Computed values

r2SCAN+rVV10 predicts that the Fe2PtPd (100) surface (I4/mmm) (film thickness 3.8 Å) has a work function of 4.73 eV.
In the lab, NbN (phase not stated) shows a work function of 3.92 eV. LDA gives the (11-20) surface of WC-type NbN (P-6m2) (14.8 Å film) a work function of 3.92 eV.
LDA predicts that the PdAu2 (001) surface (Cmcm) (film thickness 8.2 Å) has a work function of 5.54 eV.
PBEsol gives the RuNiGeSi (010) surface (Pmn21) (film thickness 5.5 Å) a work function of 4.78 eV.
PBE+rVV10L predicts that the CrB-type calcium monosilicide (001) surface (film thickness 5.8 Å) has a work function of 3.56 eV.
rev-vdW-DF2 predicts that a two-dimensional crystal of CdI2-type iron dibromide (P-3m1) (N = 2 layers) has a work function of 5.42 eV.
PBEsol predicts that a neutral Te antisite on the Bi site in a sheet of SnBiSbTe4 (periodic cell with 28 atoms) has a work function of 4.82 eV.
r2SCAN predicts that the CeCo2Si2 (100) surface (I4/mmm) (film thickness 5.8 Å) has a work function of 4.02 eV.
Experiment gives CdTe (F-43m) a work function of 5.5 eV (p-type, approximate). LDA predicts that the rocksalt cadmium(II) telluride (110) surface (Fm-3m) (film thickness 12.9 Å) has a work function of 5.17 eV.
r2SCAN predicts that the TiCrC2 (11-20) surface (R-3m) (film thickness 4.4 Å) has a work function of 4.32 eV.
PBEsol predicts that the antifluorite dimagnesium stannide (110) surface (film thickness 11.9 Å) has a work function of 3.90 eV.
PBEsol gives the (101) surface of LaRu2P2 (I4/mmm) (11.4 Å film) a work function of 4.68 eV.
As measured, Sn (I41/amd) has a work function of 4.14 eV (UPS). PBE gives the fcc elemental tin (111) surface (film thickness 8.2 Å) a work function of 3.62 eV.
PBE predicts that the (110) surface of HfFeSe (F-43m) (8.1 Å film) (remark: doubtful) has a work function of 3.59 eV.
Measurements on K (Im-3m) find a work function of 2.3 eV. PBEsol predicts that the bcc elemental potassium (001) surface (film thickness 7.8 Å) has a work function of 2.16 eV.
optB88-vdW predicts that the CdSnPAs (11-20) surface (R3m) (film thickness 6.4 Å) has a work function of 5.09 eV.